{"formula": "PrNiH₄", "sg": "Cmcm", "xc": "r²SCAN", "formation energy per atom [eV/atom]": -0.53}
{"formula": "2H-AgInO₂", "sg": "P6₃/mmc", "xc": "r²SCAN+rVV10", "net magnetic moment μ [μ_B/atom]": 0.00}
{"formula": "Bi(IO₃)₂Br", "sg": "C2", "xc": "HSE06", "calculated lowest direct bandgap [eV]": 3.80}
{"formula": "rock-salt MgSe", "sg": "Fm-3m", "experimental value": "formation enthalpy = -272.3 kJ/mol (rocksalt, 298 K)", "xc": "r²SCAN+rVV10", "formation energy per atom [eV/atom]": -1.47}
{"formula": "HO-Si-CH₂-Si-OH dimer configuration (strain ε = −1%)", "xc": "VASP (PBE, half hole)", "O 1s XPS peak shift [eV]": -1.13}
{"formula": "defect complex of a threefold-coordinated vacancy and an adjacent strontium impurity in ZrO₂ at Δμ(O) = −2 eV", "xc": "VASP (PBEsol, Makov-Payne)", "trap depth of the first electron [eV]": 0.636, "relaxation energy (1st e⁻) [eV]": 0.825, "binding energy [eV]": 1.50}
{"formula": "TlCuThSe₃", "sg": "Cmcm", "xc": "DD-RSH-CAM", "calculated electronic band gap from the dielectric-dependent range-separated hybrid DD-RSH-CAM [eV]": 2.34}
{"formula": "SrYPd₂", "sg": "Pmmn", "xc": "r²SCAN", "formation energy per atom [eV/atom]": -0.76}
{"formula": "CaRh₃B₂", "sg": "P6/mmm", "experimental value": "volume = 12.98 Å³/atom (diffraction)", "xc": "r²SCAN", "volume [A^3/atom]": 13.0}
{"formula": "FeAsO₄", "sg": "I4̄", "xc": "r²SCAN+U", "net magnetic moment μ [μ_B/atom]": 0.00}
{"formula": "NbPtGe", "sg": "Pnma", "xc": "r²SCAN", "formation energy per atom [eV/atom]": -0.58}
{"formula": "NaY₂Ru (210) surface", "sg": "Fm3̄m", "xc": "r²SCAN+rVV10", "workfunction [eV]": 2.73}
{"formula": "SnSe, doped with 10^19.5 cm⁻³ Na, grown at 500 °C with anion share 1", "xc": "HSE (33% exact exchange) defect energies in mass action", "log10 hole carrier concentration (cm-3)": 19.52, "common logarithm of the compensating charge per cubic centimetre": 15.47, "log₁₀(solubility/cm⁻³)": 19.61, "μ − μ_sat [eV]": -0.0349}
{"formula": "LaSnI", "sg": "P3̄m1", "xc": "r²SCAN+rVV10", "exfoliation energy normalised by in-plane area [meV Å⁻²]": 11.9}
{"formula": "KLa₂Th₂Ni₄", "sg": "Immm", "xc": "r²SCAN+rVV10", "formation energy per atom [eV/atom]": -0.22}
{"formula": "Al₄CO₄", "sg": "Cmc2₁", "xc": "r²SCAN", "hydrogenic donor ionization energy E_D [meV]": 183.05, "donor Bohr radius [Å]": 6.8, "total (electronic + ionic) dielectric constant ε_0 for screening of a point charge": 5.9}